Q: What does GGA-PBE give for hexagonal Au<sub>2</sub>AlSn (P-6m2)?
A: The mean density of states in a window of roughly ±0.2 eV centred on E<sub>F</sub> is 0.271 states/eV per atom and the average v<sub>F</sub> is 11.45 10⁵ m/s.

Task: estimate the PBE+D3(BJ) result for TiSn3S4Se4 (P3m1) (+1% uniaxial strain along [0001]).
Answer: atomic volume 23.3 Å^3/atom

Q: What does GGA-PBEsol give for cubic lanthanum gallium oxide (LaGaO<sub>3</sub>) (Pm-3m) (pressurized to 4 GPa) (remark: without LO-TO splitting)?
A: The highest optical phonon frequency at Γ is 684 cm^-1.

Q: What does DFT-LDA give for fcc cobalt metal?
A: The K<sub>0</sub> is 283 GPa.
In experiments on it, the bulk modulus is 187 GPa (fcc).

Q: What does GGA-PBE give for orthorhombic Mn<sub>2</sub>GaB<sub>2</sub> (Cmmm)?
A: The atomic volume is 9.3 Å^3/atom.

Q: What does PBE+D3(BJ) give for tetragonal SnCdO<sub>2</sub> (P4/nmm) (in the SnZnO<sub>2</sub> lattice)?
A: The calculated min. direct gap is 0.812 eV.

Task: estimate the GGA-PBEsol result for cubic La<sub>3</sub>InSi (Pm-3m).
Answer: Voigt-Reuss-Hill Poisson ratio ν<sub>VRH</sub> 0.265, speed of sound (longitudinal, polycrystalline) 3.677 km/s, v<sub>t</sub> (polycrystal) 2.079 km/s and θ<sub>D</sub> from the mean sound velocity 209.7 K

Task: estimate the PET-OMat-S (machine-learned potential) result for orthorhombic Pd<sub>2</sub>GeSi (Pmma).
Answer: atomic volume 15.3 Å^3/atom

Q: What does r²SCAN give for rhombohedral Ga<sub>5</sub>ScN<sub>6</sub> (R3) (in the Ga<sub>5</sub>AlN<sub>6</sub> lattice)?
A: The wavenumber of the lowest-lying optical phonon at the Brillouin zone centre (negative if imaginary) is 139.2 cm^-1.

Task: estimate the PET-OMat-S (machine-learned potential) result for rhombohedral bismuth iron oxide (R3c) (pressurized to 1.5 GPa).
Answer: atomic volume 12.7 Å^3/atom
In experiments on BiFeO3 (R3c) at ambient pressure, the volume is 12.47 Å³/atom (295 K, diffraction).

Q: What does revPBE give for monoclinic SnSi<sub>3</sub>O<sub>8</sub> (P2/m)?
A: The average electron effective mass is 0.38 m₀.

Task: estimate the GW (G0W0 from PBE) result for monoclinic MgScGaSnN<sub>4</sub> (Pm) (+3.6% biaxial strain parallel to (100)).
Answer: calculated min. direct gap 1.742 eV

Task: estimate the GGA-PBE result for tetragonal RbKHgO<sub>2</sub> (I4mm) (under uniaxial strain of -1.2% in the [001] direction).
Answer: unit-cell edge length a 4.150 angstrom, unit-cell parameter c 14.11 angstrom, theoretical density 4.879 g/cm³, average nearest-neighbour interatomic distance 2.277 angstrom, minimum distance from O to its nearest neighbors 1.997 angstrom and maximum first-shell O–neighbour separation r<sub>max</sub> 1.999 angstrom

Task: estimate the EAM (force field) result for orthorhombic FeCoPdNi (Pmmm).
Answer: atomic volume 12.3 Å^3/atom

Q: What does GGA-PBE give for spinel Lu<sub>2</sub>CdSe<sub>4</sub> (+1.5% biaxial strain in (110), no Poisson relaxation)?
A: The average electron effective mass is 0.12 m₀.

Q: What does GGA-PBEsol give for orthorhombic Zn<sub>5</sub>SeTe<sub>4</sub> (Imm2) (+1.5% biaxial strain parallel to (001))?
A: The strain energy is 2.192 meV per atom and the mean in-plane stress σ<sub>∥</sub> (positive = tensile) is 0.986 GPa.

Task: estimate the WC result for tetragonal Ca<sub>2</sub>ZrTiO<sub>6</sub> (P4/mmm).
Answer: calculated VBM–CBM gap 1.59 eV

Q: What does GW (G0W0 from PBE) give for rock-salt CaSe (Fm-3m)?
A: The calculated VBM–CBM gap is 3.60 eV.
Experimentally, it has a band gap of 3.85 eV (NaCl type, single crystal, 2 K, indirect, X conduction band to Γ valence band).

Task: estimate the GGA-PBEsol result for fcc titanium.
Answer: atomic volume 16.7 Å^3/atom
As measured, Ti (P63/mmc) has a volume of 17.64 Å³/atom (diffraction).

Task: estimate the SevenNet-0 (machine-learned potential) result for monoclinic Ag<sub>2</sub>AsO<sub>3</sub>F (C2/c) (under uniaxial strain of -4.5% in the [100] direction).
Answer: atomic volume 15.3 Å^3/atom

Task: estimate the GGA-PBEsol result for Sr2TiMnO6 (Fm-3m) (remark: not the ground state).
Answer: atomic volume 11.3 Å^3/atom

Q: What does PET-OMat-S+D3(BJ) (machine-learned potential) give for rhombohedral Mg<sub>2</sub>HfGeO<sub>6</sub> (R3) (+1.5% biaxial strain parallel to (0001))?
A: The atomic volume is 10.9 Å^3/atom.

Task: estimate the GGA-PBE result for rhombohedral LiInCl<sub>4</sub> (R-3m) (pressurized to 2 GPa).
Answer: calculated min. direct gap 2.421 eV

Task: estimate the DFT-LDA result for trigonal W<sub>2</sub>MoO<sub>9</sub> (P-3m1) (under uniaxial strain of +1.6% in the [0001] direction).
Answer: calculated min. direct gap 0.486 eV

Task: estimate the PET-OMat-S (machine-learned potential) result for tetragonal K<sub>3</sub>TaV<sub>2</sub>O<sub>9</sub> (P4/mmm).
Answer: atomic volume 12.1 Å^3/atom

Task: estimate the revPBE result for RuCo2NiSi8 (C2/m) (-1% biaxial strain in the (010) plane).
Answer: atomic volume 13.7 Å^3/atom

Task: estimate the GFN1-xTB (tight binding) result for orthorhombic PbGe<sub>9</sub> (Imm2) (under uniaxial strain of -1.5% in the [100] direction).
Answer: mean density of states in a window of roughly ±0.2 eV centred on E<sub>F</sub> 0.054 states/eV per atom, strain energy 1.344 meV per atom and longitudinal stress in uniaxial tension (+) or compression (−) -1.133 GPa

Q: What does GGA-PBE give for monoclinic scandium orthotantalate (ScTaO<sub>4</sub>) (P2<sub>1</sub>) (+4.5% biaxial strain parallel to (100))?
A: The calculated min. direct gap is 3.242 eV.

Q: What does PBE+D3(BJ) give for In3AlNSb3 (Pmm2) (+1% biaxial strain in the (001) plane)?
A: The mean density of states in a window of roughly ±0.2 eV centred on E<sub>F</sub> is 0.180 states/eV per atom, the strain energy is 0.867 meV per atom and the mean in-plane stress σ<sub>∥</sub> (positive = tensile) is 0.622 GPa.

Task: estimate the GGA-PBE result for delta-WN (P-6m2) (at 16 GPa).
Answer: mean density of states in a window of roughly ±0.2 eV centred on E<sub>F</sub> 0.487 states/eV per atom and average v<sub>F</sub> 7.391 10⁵ m/s

Q: What does DFT-LDA give for LaYRu6Sn4 (P6/mmm) (remark: doubtful)?
A: The net spin moment is 0.00 μ_B/atom.

Q: What does GGA-PBE give for trigonal InAl<sub>2</sub>P<sub>2</sub>As (P3m1) (applied [1-100]–[11-20] shear of +3.38%) (remark: doubtful)?
A: The static dielectric constant κ is 12.5.